At the HISS level, the (001) facet of YCu4P2 (P42/mnm, No. 136) (9.4 Å film) shows a N(E) within ~0.2 eV of E_F of 0.268 states/eV per atom.

At the HSE level, a Ti substitutional on Y in LaY2Ni4Zn2 (C2/m, No. 12) (1 in 8) shows a ΔE_sub of 1.16 eV.

At the HSE level, a Ge substitutional on Al in Fr2TlAlF6 (Fm-3m, No. 225) (25% Ge) shows a theoretical largest energy gap near the Fermi level of 4.177 eV and a theoretical electronic gap between occupied and empty levels of 0.000 eV.

At the GGA-PBEsol level, a Sr substitutional on Rb in RbGaCr2O8 (C2/m, No. 12) (1 in 4) shows a total magnetization of the cell of 1 Bohr magnetons and a maximum spin magnetic moment on a single atom of 0.185 Bohr magnetons.

According to r²SCAN+SOC, HfZr7N4 (P3m1, No. 156) (remark: doubtful: it includes the strain energy of another functional's geometry) has a heat of formation of -1.35 eV/atom.

At the rev-vdW-DF2 level, Mn2As2Se5S3 (P1, No. 1) shows a heat of formation of -0.31 eV/atom.

At the GGA-PBEsol level, Zr8C2SO (C2/m) shows a N(E) within ~0.4 eV of E_F of 0.768 states/eV per atom, a highest Gamma-point phonon wavenumber of the calculated cell of 555.9 cm-1 and a formation energy referenced to the P2/m phases of Zr4CO and Zr4CS of 31.01 meV atom⁻¹.

At the GGA-PBEsol level, the (100) facet of LaZnRhGe2 (I-4m2, No. 119) (4.2 Å film) shows a surface energy σ of 1.28 J/m2.

According to HSE, a neutral Sb-site vacancy in CuSbSe (Pnma, No. 62) (24-atom cell) has a theoretical electronic gap between occupied and empty levels of 0.000 eV.

According to HSE, K2ZnSi2O6 (C2221, No. 20) has a unit-cell parameter a of 6.381 angstrom, a cell length b of 9.593 angstrom and a cell length c of 10.45 angstrom. In the lab, K2ZnSi2O6 (C2221) shows a = 6.298, b = 9.554, c = 10.45 Å (293 K, diffraction, on the paper's own axes).

At the SevenNet-0 (machine-learned potential) level, a Fe substitutional on Al in NiZnAl4 (Fddd, No. 70) (1 in 16) shows a ΔE_sub of 1.07 eV.

At the SevenNet-0 (machine-learned potential) level, Ca2MgTeS2 (Immm, No. 71) shows a Debye temperature Θ_D from the average sound velocity of 286.9 K.

At the HSE level, ZnSnPAs (I212121, No. 24) shows a theoretical largest energy gap near the Fermi level of 1.174 eV and a theoretical electronic gap between occupied and empty levels of 1.174 eV.

According to HSE, a neutral Te-site vacancy (site 4 of 4) in Zr3SnTe8 (P63mc, No. 186) (24-atom cell, from the pure elements) (remark: doubtful: it includes the strain energy of another functional's geometry) has a formation enthalpy of 1.34 eV.

According to r²SCAN+SOC, a neutral Ta-site vacancy in TaWSi4 (C2/m, No. 12) (36-atom cell, from the pure elements) (remark: doubtful: it includes the strain energy of another functional's geometry) has a formation enthalpy of 4.49 eV.

At the r²SCAN level, CsAgPSe3 (P21/c, No. 14) shows a unit-cell parameter a of 6.864 angstrom, a cell length b of 12.66 angstrom, a cell length c of 10.44 angstrom and a conventional-cell β of 125.0 deg. Measurements on it find a = 6.807, b = 12.517 Å (single crystal, 296 K, single-crystal X-ray diffraction, on the paper's own axes).

At the GGA-PBEsol level, NiPd3Ge4 (Cc) shows a cell volume per atom of 15.2 Å³ per atom.

According to r²SCAN+SOC, HoCoIn5 (P4/mmm, No. 123) has a N(E) within ~0.4 eV of E_F of 0.577 states/eV per atom, a maximum spin magnetic moment on a single atom of 3.495 Bohr magnetons and a magnitude of the largest atomic orbital magnetic moment of 1.666 Bohr magnetons.

At the SevenNet-0+D3(BJ) (machine-learned potential) level, a Mg substitutional on Bi in Ca2Bi2Se5 (P-3m1, No. 164) (1 in 8) shows a ΔE_sub of -1.19 eV.

At the r²SCAN+rVV10 level, Fe substituting for Ga (site 1 of 6) in InGa6P3As4 (R3m) (1 in 18) shows a total magnetization of the cell of 5 Bohr magnetons and a maximum spin magnetic moment on a single atom of 3.604 Bohr magnetons.

According to r²SCAN, the (11-20) facet of Cs4KH5 (R-3m, No. 166) (4.3 Å film) has a surface energy σ of 0.19 J/m2.

At the SCAN+rVV10 level, FeSi-type RuSi (P213) shows a theoretical largest energy gap near the Fermi level of 0.322 eV and a theoretical electronic gap between occupied and empty levels of 0.322 eV. In the lab, RuSi (P213) shows a band gap of 0.31 eV (activated resistivity).

According to MACE-MPA-0 (machine-learned potential), YCoRuGe2 (I-4m2, No. 119) has a min. optical phonon freq. at Γ (imag. as negative) of 74.73 cm-1.

According to r²SCAN, an Al substitutional on Pt in Sr2CaPt6PdB2 (C2/m, No. 12) (1 in 18) has a N(E) within ~0.4 eV of E_F of 0.294 states/eV per atom.